First-principles data

[r2SCAN] InCdZnNaS4 (P1, triclinic): volume = 24 Å³/atom
[r2SCAN] ZnPd2Ag (P4/mmm, tetragonal), optimized from a Cmmm geometry: longitudinal speed of sound in a polycrystal = 4.246 km/s, transverse speed of sound in a polycrystal = 1.764 km/s, elastic Debye temperature = 240.5 K
[PBEsol] Pt3CoCa2 (R-3m, rhombohedral) (remark: not the ground state): lowest optical phonon at the zone centre (negative if imaginary) = 80.80 cm⁻¹
[PBEsol] ZnCoBa2O2S2 (P3m1, trigonal): onset of strong absorption (10 per μm) = 2.702 eV, reflectance at 589 nm = 17.45 %, refractive index at 589 nm = 2.419, extinction coefficient at 589 nm = 0.179, refractive index at 193 nm = 2.386, extinction coefficient at 193 nm = 1.347
[PET-OMAD-S (machine-learned potential)] Al16RhCuRu6 (C2/m, monoclinic), +1% (001) biaxial strain: energy relative to the unstrained cell = 1.444 meV/atom, mean in-plane stress, positive in tension = 1.679 GPa
[SevenNet-l3i5 (machine-learned potential)] TaLa2SrO6 (R-3, rhombohedral): elastic constant C44 = 24.21 GPa, Poisson's ratio (Hill average) = 0.328, longitudinal speed of sound in a polycrystal = 4.262 km/s, transverse speed of sound in a polycrystal = 2.159 km/s, elastic Debye temperature = 285.7 K
[HSE06] Ga3Al2P4As (R3m), +1% biaxial strain in the (0001) plane: lattice constant a = 3.933 Å, lattice constant c = 47.49 Å, density = 3.618 g/cm³, mean distance to the nearest neighbour = 2.378 Å, shortest distance from Ga to its first shell of neighbours = 2.369 Å, longest distance from Ga to its first shell of neighbours = 2.456 Å
[HSE06+D3] ZrTeSe4 (C2/m, monoclinic), +1.5% (100) biaxial strain: electron effective mass = 0.16 m_e
[PET-OMat-S (machine-learned potential)] Au2Yb (Fd-3m, cubic): formation energy = -0.6 eV/atom
[HSE06] V5Nb (Cmmm, orthorhombic), -1.5% (001) biaxial strain: volume = 14 Å³/atom
[r2SCAN] CdZr3S (Cmcm): volume = 21 Å³/atom
[MACE-MPA-0 (machine-learned potential)] Cu6Ni (C2/m, monoclinic): formation energy = 0.0 eV/atom
[rev-vdW-DF2] Bi8Te3 (R-3m, rhombohedral), ε = -3% along [0001], all other strain components zero: energy relative to the unstrained cell = 4.806 meV/atom, uniaxial stress, positive in tension = -1.518 GPa
[PET-OMat-S (machine-learned potential)] NiCu2Sn4 (R-3m): elastic constant C44 = 30.91 GPa, Poisson's ratio (Hill average) = 0.348, longitudinal speed of sound in a polycrystal = 3.811 km/s, transverse speed of sound in a polycrystal = 1.840 km/s, elastic Debye temperature = 227.1 K
[HSE06] Sn2ZnRh4Fe (P4/mmm, tetragonal) (remark: not the ground state): theoretical band gap = 0.0 eV
[HSE06] CaAgPb2 (P4/nmm): shear modulus (Hill average) = 11.01 GPa, Young's modulus (Hill average) = 30.38 GPa, elastic constant C11 = 55.23 GPa, elastic constant C12 = 36.08 GPa, elastic constant C13 = 35.19 GPa, elastic constant C33 = 54.22 GPa
[PBEsol] Sn4Au4Sr3Ba (C2/m, monoclinic): formation energy = -0.7 eV/atom
[PBEsol] Ni3CuRh6Ru6 (Fmm2, orthorhombic): theoretical band gap = 0.0 eV
[r2SCAN+D3(BJ)] C3HClS3 (P21/c, monoclinic): formation energy = 0.1 eV/atom
[SevenNet-l3i5 (machine-learned potential)] HfPb4Ba2O8 (I4/mmm, tetragonal), under an applied pressure of 3 GPa: volume = 19 Å³/atom
[PET-OMAD-S+D3(BJ) (machine-learned potential)] HgCuAgSiS4 (I-4, tetragonal): volume = 19 Å³/atom
[r2SCAN+D3(BJ)+SOC] ReW2S3Se3 (Cm, monoclinic) (remark: doubtful: it includes the strain energy of another functional's geometry): formation energy = -0.6 eV/atom
[SCAN] Ta3NbC2 (C2/m, monoclinic) (remark: doubtful: it includes the strain energy of another functional's geometry): formation energy = -0.6 eV/atom
[PBEsol+D3(BJ)] mercury(I) iodide (I4/mmm, tetragonal), under an applied pressure of 0.5 GPa: theoretical smallest direct gap = 1.961 eV
[PBEsol] YAgCuIn (F-43m): volume = 19 Å³/atom
[PET-OMat-S (machine-learned potential)] RhIrMnHf (F-43m, cubic): bulk modulus = 179 GPa
[PBEsol] CdGa2 (I4/mmm): density of states within about 0.2 eV of the Fermi level = 0.370 states/eV per atom, mean Fermi velocity = 12.60 10⁵ m/s
[HSE06] B20 manganese monogermanide, -1.5% strain applied along the [001] axis: theoretical band gap = 0.0 eV [measured: unstrained MnGe (P213): band gap 0 eV (a metal, no gap)]
[r2SCAN] Au5Li (P2/m, monoclinic), using the CuAu5 cell parameters: density of states within about 0.2 eV of the Fermi level = 0.252 states/eV per atom
[PBEsol] CuGeSbSe (R3m, rhombohedral): formation energy = -0.1 eV/atom
[HSE12] HfTiNbSn (P4mm): density of states within about 0.2 eV of the Fermi level = 0.397 states/eV per atom, mean Fermi velocity = 5.703 10⁵ m/s, shear modulus (Hill average) = 60.81 GPa, Young's modulus (Hill average) = 158.8 GPa, elastic constant C11 = 186.6 GPa, elastic constant C12 = 123.5 GPa
[rVV10] PbH3Br (Cmc21, orthorhombic): volume = 19 Å³/atom